Computed values

orthorhombic Fe2Rh2H (Cmce)
functional: r²SCAN
atomic volume: 11.2 Å³ per atom

orthorhombic Nb2Cr4C3 (Pnma), non-spin-polarized
functional: r²SCAN
atomic volume: 11.0 Å³ per atom

triclinic YBiCoO6 (P-1)
functional: r²SCAN+U+rVV10
atomic volume: 11.8 Å³ per atom

tetragonal CaMn2Si2 (I4/mmm)
functional: r²SCAN
atomic volume: 17.6 Å³ per atom

triclinic Zn3MoO5 (P1)
functional: r²SCAN
atomic volume: 11.9 Å³ per atom

Mn2O3 (Pa-3)
functional: r²SCAN+U
atomic volume: 10.6 Å³ per atom
measured: Mn2O3 (Ia-3): volume 10.44 Å³/atom (diffraction)

monoclinic TiIr3O8 (P2)
functional: r²SCAN
atomic volume: 10.5 Å³ per atom

monoclinic RhNbO4 (P2_1)
functional: r²SCAN
atomic volume: 11.2 Å³ per atom